Within DFT-LDA, Co4PdNi (No. 187) is found to have a DOS within ~0.2 eV of E_F of 0.842 states/eV per atom, a spin polarization near the Fermi level of -61.02 % and a highest spin magnetic moment among all atomic sites of 1.784 Bohr magnetons.

Within DFT (PBEsol), Zr6IrSb2 (No. 189) (+1.2% biaxial strain in the (0001) plane) is found to have a DOS within ~0.2 eV of E_F of 0.709 states/eV per atom, an elastic strain energy of 4.175 meV/atom and a ⟨σ_∥⟩ (tension positive) of 2.750 GPa.

TaOsAgO6 (No. 149) (-2% biaxial strain in the (0001) plane) was studied in DFT (PBEsol), where its DOS within ~0.2 eV of E_F equals 0.451 states/eV per atom, its spin polarization near the Fermi level equals 28.12 %, its highest spin magnetic moment among all atomic sites equals 1.189 Bohr magnetons, its elastic strain energy equals 7.517 meV/atom and its ⟨σ_∥⟩ (tension positive) equals -4.643 GPa.

Within SCAN+rVV10, TiTa6Nb2 (No. 164) is found to have a DOS within ~0.2 eV of E_F of 1.308 states/eV per atom.

TiNi2Pt (No. 123) was studied in optB88-vdW (remark: doubtful: the average over energy may be far from the value at the Fermi level itself, and can even change the other way), where its DOS within ~0.2 eV of E_F equals 0.356 states/eV per atom.

Zr2SnS4Te2 (No. 8) was studied in MS-PBEl, where its DOS within ~0.2 eV of E_F equals 0.199 states/eV per atom.

Mn4GaGe3 (R3) was studied in r2SCAN meta-GGA, where its DOS within ~0.2 eV of E_F equals 0.394 states/eV per atom, its spin polarization near the Fermi level equals -52.77 % and its highest spin magnetic moment among all atomic sites equals 2.614 Bohr magnetons.

Within WC, HfZrAsP (No. 187) is found to have a DOS within ~0.2 eV of E_F of 0.257 states/eV per atom.

IrRhSi2 (No. 11) (+1% biaxial strain in the (010) plane) was studied in optB88-vdW (remark: doubtful: the average over energy may be far from the value at the Fermi level itself, and can even change the other way), where its DOS within ~0.2 eV of E_F equals 0.320 states/eV per atom.

V2Pd3Au3 (No. 69) was studied in DFT (PBEsol), where its DOS within ~0.2 eV of E_F equals 1.131 states/eV per atom, its spin polarization near the Fermi level equals 93.02 %, its shear modulus (VRH average) equals 65.27 GPa, its modulus of elasticity (Hill average) equals 175.4 GPa, its highest spin magnetic moment among all atomic sites equals 2.224 Bohr magnetons and its Poisson's ratio ν_H in the Hill approximation equals 0.343.

Within LDA+U, Dy2CuGa (No. 123) (-1.5% uniaxial strain along [001]) (remark: not the ground state) is found to have a DOS within ~0.2 eV of E_F of 0.871 states/eV per atom, an average Fermi velocity of 2.638 10⁵ m/s, a spin polarization near the Fermi level of 16.46 % and a highest spin magnetic moment among all atomic sites of 5.024 Bohr magnetons.

2H-tantalum(IV) selenide (No. 194) (-1% uniaxial strain along [11-20]) was studied in r2SCAN+D3(BJ), where its DOS within ~0.2 eV of E_F equals 0.776 states/eV per atom, its elastic strain energy equals 1.020 meV/atom and its uniaxial tensile stress (negative in compression) equals -1.523 GPa.

Within r2SCAN meta-GGA, HfFe4Al (No. 216) (spins up-up-down-down) is found to have a DOS within ~0.2 eV of E_F of 0.969 states/eV per atom and a highest spin magnetic moment among all atomic sites of 1.898 Bohr magnetons.

Hf4Zr2GaBi2 (Amm2) was studied in DFT-LDA, where its DOS within ~0.2 eV of E_F equals 0.359 states/eV per atom.

Within sX-LDA, CaZrPI (R3m) (on the lattice of SrZrPI) (remark: doubtful: the average over energy may be far from the value at the Fermi level itself, and can even change the other way) is found to have a DOS within ~0.2 eV of E_F of 0.454 states/eV per atom.

Within DFT-LDA, BaHfP2 (No. 129) is found to have a DOS within ~0.2 eV of E_F of 0.072 states/eV per atom.

Within r2SCAN meta-GGA, InAl2NSb2 (Cm) is found to have a DOS within ~0.2 eV of E_F of 0.224 states/eV per atom.

LaMnGe (No. 129) (+2% uniaxial strain along [001], other dimensions held) was studied in BEEF-vdW, where its DOS within ~0.2 eV of E_F equals 0.860 states/eV per atom, its spin polarization near the Fermi level equals -66.19 %, its highest spin magnetic moment among all atomic sites equals 2.235 Bohr magnetons, its elastic strain energy equals 1.218 meV/atom and its uniaxial tensile stress (negative in compression) equals 1.077 GPa. Measurements on unstrained LaMnGe (P4/nmm) find an ordered moment of 2.41 μB (for Mn, 280 K, neutron powder diffraction).

Within DFT (PBEsol), WC-type niobium(III) nitride (No. 187) (+4.5% shear strain between [0001] and [11-20]) is found to have a DOS within ~0.2 eV of E_F of 0.133 states/eV per atom, an elastic strain energy of 15.73 meV/atom and a shear component of the stress tensor of 10.48 GPa.

Mo2Cu3Ni3 (No. 187) (+1.2% shear strain between [0001] and [11-20]) was studied in DFT (PBEsol), where its DOS within ~0.2 eV of E_F equals 1.297 states/eV per atom, its elastic strain energy equals 0.414 meV/atom and its shear component of the stress tensor equals 0.907 GPa.

Within r2SCAN+SOC, La2Ru2Al2C (C2/m) is found to have a DOS within ~0.2 eV of E_F of 0.540 states/eV per atom.

Within WC, Ta5C3P2 (No. 166) is found to have a DOS within ~0.2 eV of E_F of 0.275 states/eV per atom.

Ta3WB3 (No. 160) (at 12 GPa) was studied in MGGAC, where its DOS within ~0.2 eV of E_F equals 0.367 states/eV per atom.

Within DFT (PBEsol), TiTaV2C4 (No. 12) is found to have a DOS within ~0.2 eV of E_F of 0.441 states/eV per atom.

Within HSE06 hybrid DFT, HfTaSeTe3 (No. 6) (+2% biaxial strain in the (001) plane) is found to have a DOS within ~0.2 eV of E_F of 0.361 states/eV per atom.

Within vdW-DF2, LaRhSi2 (Cmcm) is found to have a DOS within ~0.2 eV of E_F of 0.553 states/eV per atom.

Within r2SCAN meta-GGA, Lu2WMo (No. 99) is found to have a DOS within ~0.2 eV of E_F of 0.700 states/eV per atom and an average Fermi velocity of 3.769 10⁵ m/s.

TiNbSn2As2 (No. 99) (+1.5% biaxial strain in the (001) plane) was studied in LAK, where its DOS within ~0.2 eV of E_F equals 0.318 states/eV per atom.

Within r2SCAN-L, VSiC2 (No. 160) is found to have a DOS within ~0.2 eV of E_F of 0.537 states/eV per atom and an average Fermi velocity of 2.422 10⁵ m/s.

Within r2SCAN+rVV10, NiBiNO (No. 129) (at 3 GPa) is found to have a DOS within ~0.2 eV of E_F of 0.209 states/eV per atom.

Within r2SCAN meta-GGA, ScPt3Ge (No. 99) is found to have a DOS within ~0.2 eV of E_F of 0.360 states/eV per atom, a shear modulus (VRH average) of 47.57 GPa, a modulus of elasticity (Hill average) of 128.0 GPa, a stiffness matrix element C11 of 204.1 GPa, a stiffness matrix element C12 of 114.6 GPa and a stiffness matrix element C13 of 95.37 GPa.

Within BLYP, CdLaAu2Zn2 (No. 164) (+0.75% uniaxial strain along [11-20]) is found to have a DOS within ~0.2 eV of E_F of 0.540 states/eV per atom.